First-principles data

rhombohedral S3Sn4Te in R-3m, no. 166 by DFT-PBEsol → formation energy -0.41 eV per atom
monoclinic AlIn2N4Sc in Cm, no. 8, +2% uniaxial deformation along [100] by AM05 → electron effective mass 0.19 electron masses
CdHF in F-43m by PW91 → mean electronic relative permittivity 4.850, long-wavelength refractive index (mean over directions) 2.202, birefringence (extraordinary less ordinary index) 0.000
tetragonal O4ScTa in P-4m2, no. 115 by DFT-PBEsol → theoretical band gap 2.49 eV
tetragonal O3PbTi by DFT (LDA) (remark: doubtful: it includes the strain energy of another functional's geometry) → energy relative to the Pm-3m structure -15.06 meV/atom
tetragonal CaHf2O6Sr in P4/mmm, no. 123 by LDA+U → electron effective mass 0.46 electron masses
Sr2Hg4CdAl in R-3m by PET-OMAD-S (machine-learned potential) → lowest optical phonon at the zone centre (negative if imaginary) 24.34 cm⁻¹
Cu2SSe in P3m1, -1% biaxial strain in the (0001) plane by DFT-PBEsol → lattice constant a 3.796 Å, lattice constant c 16.92 Å, density 5.619 g/cm³, mean distance to the nearest neighbour 2.263 Å, shortest distance from Se to its first shell of neighbours 2.259 Å, longest distance from Se to its first shell of neighbours 2.390 Å
tetragonal In2PSb in P-4m2, no. 115 by PBE+D3 (remark: without LO-TO splitting) → highest zone-center phonon 287 cm⁻¹
monoclinic Al3Cu2Ru5 in P2/m, no. 10 by DFT-PBEsol → density of states within about 0.2 eV of the Fermi level 1.045 states/eV per atom
zinc-blende GeC in F-43m, -2.25% biaxial strain in the (110) plane by DFT-PBEsol → volume 11.5 Å³ per atom
trigonal HgTe2Zn in P3m1, no. 156 by DFT (LDA) → volume 30.5 Å³ per atom
monoclinic Ga2In3P6Sc in Cm, no. 8 by PET-OMAD-S+D3(BJ) (machine-learned potential) (remark: without LO-TO splitting) → highest zone-center phonon 386 cm⁻¹
trigonal F5Li2OSb in P31, no. 144, -1.6% isotropic strain within the (0001) plane by DFT-PBE → lattice constant a 5.010 Å, lattice constant c 13.96 Å, density 4.048 g/cm³, mean distance to the nearest neighbour 1.932 Å, shortest distance from O to its first shell of neighbours 1.850 Å, longest distance from O to its first shell of neighbours 1.900 Å
orthorhombic HfO4Zr in Pmmn, no. 59 by MACE-MPA-0 (machine-learned potential) → volume 11.5 Å³ per atom
cubic CdTe4Zn3 in P-43m, no. 215 by Stillinger-Weber (force field) → bulk modulus 54 GPa
tetragonal NiO in P42/mmc, no. 131, +1% uniaxial deformation along [100] by DFT (LDA) (remark: without LO-TO splitting) → highest zone-center phonon 695 cm⁻¹; vs lab value: unstrained NiO (R-3m): highest zone-centre phonon = 398.6 cm⁻¹ (295 K, infrared reflectivity)
SnGe10Si in Pm, +2.25% shear strain between [001] and [010] by LAK → theoretical band gap 0.33 eV
hcp Ru in P63/mmc, no. 194, under +3.38% shear between [0001] and [1-100] by DFT-PBEsol → density of states within about 0.2 eV of the Fermi level 0.786 states/eV per atom, mean Fermi velocity 6.913 10⁵ m/s, energy relative to the unstrained cell 9.610 meV/atom, shear stress 6.835 GPa
tetragonal AuInSn2 in P4mm, no. 99 by DFT-PBEsol (remark: without LO-TO splitting) → highest zone-center phonon 116 cm⁻¹
LiInHf2O6 in Pmm2 by DFT-PBE → theoretical band gap 2.20 eV
cubic HfO4Si in F-43m, no. 216 by AM05 → volume 23.1 Å³ per atom; vs lab value: HfO4Si (I41/amd): volume = 10.73 Å³/atom (diffraction)
monoclinic MoNbS8Ti2 in C2/m, no. 12 by DFT-PBE → density of states within about 0.4 eV of the Fermi level 0.478 states/eV per atom
orthorhombic CoFe6Mn in Pmm2, no. 25, at 4 gigapascals by DFT-PBEsol → volume 9.9 Å³ per atom